According to hybrid DFT (HSE06), Mg3CdO4 in No. 12 (on the lattice of Mg3ZnO4) has a computed minimum direct energy gap of 5.055 eV.

According to optPBE-vdW, BaSr2Tl3S3Cl3 in No. 8 (-2% biaxial strain in the (001) plane) has a computed minimum direct energy gap of 2.855 eV.

At the hybrid DFT (HSE06) level, Na2HgSiSe4 in No. 121 shows a computed minimum direct energy gap of 2.536 eV.

At the DSH level, argyrodite Li6PO5Cl shows a computed minimum direct energy gap of 9.435 eV.

According to TM, AlSiS in No. 166 has a computed minimum direct energy gap of 1.664 eV.

At the DD-PBE0 level, Se4O9 in R-3 (-1% biaxial strain in the (0001) plane) shows a computed minimum direct energy gap of 3.356 eV.

According to GW (G0W0 from HSE06), Mg2Zn2SSe3 in No. 160 (on the lattice of Cd2Zn2SSe3) has a computed minimum direct energy gap of 3.177 eV.

At the evGW@r2SCAN level, ZnCdSSe in No. 8 shows a computed minimum direct energy gap of 2.578 eV. When Cd0.5Zn0.5S0.5Se0.5 (wurtzite, P63mc) is measured, the band gap is 2.43 eV (film, 300 K, optical transmission).